Computed values

formula, space group, case, functional, remark, result, lab value
tetragonal Mg2LaPt2, I4/mmm, -, HSE06 hybrid DFT, -, N(E) within ~0.2 eV of EF 0.372 states/eV per atom, -
monoclinic MoAl4, Cm, -, HSE06 hybrid DFT, -, N(E) within ~0.4 eV of EF 0.270 states/eV per atom, -
Ta4W, -, "(100)-oriented film, about 7 Å thick ({210} on the underlying cubic axes), with Mo for the outermost Ta", r2SCAN meta-GGA, -, workfunction 4.1 eV, -
tetragonal Ti6C2O, P42/mnm, "B on the C site, 12.5% B", HSEsol, -, N(E) within ~0.4 eV of EF 0.387 states/eV per atom, -
rhombohedral Y8Bi3SbTe4, R-3m, "Br on the Te site (site 1 of 2), 1 in 8", DFT-LDA, doubtful: it includes the strain energy of another functional's geometry, substitution energy E_sub 0.4 eV, -
orthorhombic SrMgGe3, Cmcm, -, HSEsol, -, calculated bandgap 0.0 eV, -
tetragonal UPS, P4/nmm, "neutral antisite P on the S sublattice, 24-atom cell, from the pure elements", DFT (PBEsol), -, energy of formation 1.1 eV, -
Sc2Ag3Ga2, Cmmm, -, DFT (PBEsol), -, bulk modulus B0 94 GPa, -
tetragonal AgCu2GaS4, I-42m, "As on the S site, 1 in 16", r2SCAN+D3(BJ)-ATM, -, N(E) within ~0.4 eV of EF 0.575 states/eV per atom, -
cubic RuPdAs (110) surface, F-43m, 10.1 Å film, DFT (PBEsol), -, workfunction 4.7 eV, -
Au3Ag, P63/mmc, "neutral Au vacancy, 24-atom cell", TM, -, N(E) within ~0.4 eV of EF 0.266 states/eV per atom, -
trigonal In2Te (0001) surface, P-3m1, 5.5 Å film, DFT (PBEsol), -, surface energy γ 0.4 J m⁻², -
rhombohedral Mn3Fe2Co2 (11-20) surface, R-3m, 3.6 Å film, HISS, -, calculated bandgap 0.0 eV, -
Ta8Co3NiAl12, R-3m, -, EAM (force field), doubtful: it relaxed to a cell whose proportions differ from the given one's by over 8%, Debye temperature from elastic wave velocities 272.8 K, -
Mg2ZnO3, Cmc21, "(110) surface, 9.8 Å film", HSE06 hybrid DFT, -, calculated smallest direct gap 4.166 eV, -
monoclinic scandium oxyfluoride, -, -, PET-OMAD-S (machine-learned potential), -, mean atomic volume 11 Å³/atom, volume 11.46 Å³/atom (diffraction)